First-principles data

Formula, Space group, System, Theory, Result, experiment
orthorhombic CuGeO3, -, r2SCAN+U+rVV10 relaxed structure, "r2SCAN+U+rVV10 with independent particles and G0W0's gap, at 589 nm", refractive index n 1.94; birefringence 0.152, -
CeCu2Si2, "I4/mmm, No. 139", -, r2SCANh, unit cell dimension a 4.093 angstrom; cell parameter along the c axis 9.886 angstrom, "a = 4.105, c = 9.933 Å (ThCr2Si2 type)"
magnesite (MgCO3), -, -, BEEF-vdW, bulk elastic modulus 100 GPa, "bulk modulus 117 GPa (magnesite, single crystal, high-pressure single-crystal XRD)"
Nb4AlC3 MAX phase, -, -, revPBE+D3, ΔE_f -0.6 eV atom⁻¹, -